First-principles data

When MnSr2OS3 in P2, no. 3 is calculated with r2SCAN, the energy of formation is -2.00 eV per atom.

When melilite FeSr2Si2O7 is calculated with r2SCAN+U, the density is 3.91 g/cm³ and the energy above competing phases is -9 meV/atom.

When Fe2MnN3 in Imm2, no. 44 (double counting: following, bands: r2scan, kelvin: 600) is calculated with r2SCAN+DMFT at 600 K, paramagnetic, the paramagnet's gap by DMFT is 0.0 eV.

We ran r2SCAN on Co4Mn2Si in R-3m, no. 166 and found that its volume is 11.5 Å³ per atom.

We ran r2SCAN on ZrGa2O5 in P2_1/c, no. 14 and found that its volume is 10.5 Å³ per atom.

When Ga3MoZr in I4/m, no. 87 (without spin polarization) is calculated with r2SCAN, the density is 7.92 g/cm³, the cohesive energy is 4.25 eV/atom and the states at Fermi level is 0.555 per eV per atom.

When titanium(II) oxide (TiO) in P-62m, no. 189 (without spin polarization) is calculated with r2SCAN+U, the bulk modulus is 227 GPa.

We ran r2SCAN on FeCr2P3 in Pnma, no. 62 and found that its density is 5.42 g/cm³, its energy above competing phases is 47 meV/atom, its cohesive energy is 4.12 eV/atom and its states at Fermi level is 0.16 per eV per atom.

When Gd2Ni2O5 in Pbam is calculated with r2SCAN+U, the calculated least direct gap is 2.41 eV.

When Mg2SiSe4 in I-4 is calculated with HSE06, the calculated band gap is 3.24 eV.

We ran r2SCAN on Ta4Ge in P21/m and found that its volume is 17.4 Å³ per atom.

When yttrium oxide carbodiimide (Y2O2(CN2)) in P-3m1, no. 164 is calculated with diffusion Monte Carlo on cohesion (with LDA's fixed nodes), the cohesive energy by diffusion Monte Carlo is 6.94 eV per atom.

Measurements on BiAuBa (P63/mmc) find a volume of 31.84 Å³/atom (diffraction). When BiAuBa in F-43m, no. 216 is calculated with vdW-DF-cx, the volume is 32.5 Å³ per atom.

We ran r2SCAN on DyCuGe3 in Cmmm and found that its density is 7.93 g/cm³, its energy above competing phases is 88 meV/atom and its states at Fermi level is 0.22 per eV per atom.

When MoInO3 in R3c, no. 161 (start: HSE06) is calculated with spin-polarised G₀W₀@HSE06 (with r2SCAN+U's spin-orbit coupling added), the band gap by G0W0 from HSE06 with spin-orbit coupling is 1.84 eV, the splitting of the conduction edge between the spins by G0W0 from HSE06 with spin-orbit coupling is 0.00 eV and the margin from the conduction edge up to the lowest empty d level by G0W0 from HSE06 with spin-orbit coupling is 1.74 eV.

When gallium(II) oxide (GaO) in P6_3/mmc, no. 194 is calculated with r2SCAN, the density is 5.47 g/cm³ and the cohesive energy is 4.45 eV/atom.

We ran PET-MAD, harmonic, on a structure that the potential relaxed and DFT didn't on V2PdMgO6 in C2/m, no. 12 and found that its lowest optical phonon at Γ (negative if imaginary) by a learned potential is 9 cm⁻¹, its highest phonon at Γ without the LO shift by a learned potential is 951 cm⁻¹, its lowest phonon among the waves that double the cell (negative if imaginary) by a learned potential is 4 cm⁻¹, its most imaginary phonon (negative, or 0 if there is none) by a learned potential is 0 cm⁻¹, its top of the phonon spectrum by a learned potential is 978 cm⁻¹ and its mean phonon frequency by a learned potential is 373 cm⁻¹.

Experiment gives CaO (cubic, Fm-3m) a formation enthalpy of -634.9 kJ/mol (298 K). We ran r2SCAN on CaO in F-43m and found that its energy of formation is -2.97 eV per atom.

We ran r2SCAN+rVV10 on Al8Pd2NiCoFe4 in P4/mmm, no. 123 and found that its shear modulus is 97 GPa and its Young's modulus is 240 GPa.

When the FeMnGdSrO6(100) surface in P2_1, no. 4 is calculated with r2SCAN+U, the surface energy is 1.41 J/m².

When Mg3RuSn in R-3m is calculated with r2SCAN+rVV10, the net moment is 0.00 μB per atom.

When HgLa5As2O in I4/mcm, no. 140 is calculated with r2SCAN, the density is 7.03 g/cm³, the energy above competing phases is 54 meV/atom, the cohesive energy is 4.78 eV/atom and the states at Fermi level is 0.76 per eV per atom.

We ran r2SCAN+U on FeY3O6 in Cmc2_1, no. 36 and found that its energy of formation is -3.40 eV per atom.

When Al2FeGe in I4mm, no. 107 is calculated with r2SCAN, the largest atomic moment is 2.02 μB, the magnetisation is 0.00 T, the size of the spin polarisation at Fermi level is 0.00 % and the lead of parallel spins over the best other order is -75 meV per magnetic atom.

We ran r2SCAN on the (01-13) surface of Na2MgSc2Te5 in P3m1 and found that its surface energy is 0.42 J/m².

When TaMg3O5 in I-4m2, no. 119 is calculated with r2SCAN, the calculated band gap is 0.00 eV.

When NbSc2O5 in Pnnm, no. 58 is calculated with r2SCAN, the density is 4.19 g/cm³, the energy above competing phases is 76 meV/atom and the cohesive energy is 6.99 eV/atom.

We ran PBEsol on GaMn3Ti3Si2 in P-62m, no. 189 and found that its shear modulus is 100 GPa and its Young's modulus is 256 GPa.

When Si2Se3 in P1 is calculated with r2SCAN+rVV10, the density is 3.43 g/cm³, the energy above competing phases is 16 meV/atom and the cohesive energy is 3.99 eV/atom.

When Nb3TiSe6 in P6_322, no. 182 is calculated with r2SCAN+rVV10, the volume is 20.5 Å³ per atom.

When Al8FeMo2 in C2/m, no. 12 is calculated with r2SCAN, the bulk modulus is 140 GPa.

We ran r2SCAN+rVV10 on YNbPd2Se5 in Pmm2 and found that its energy of formation is -0.99 eV per atom.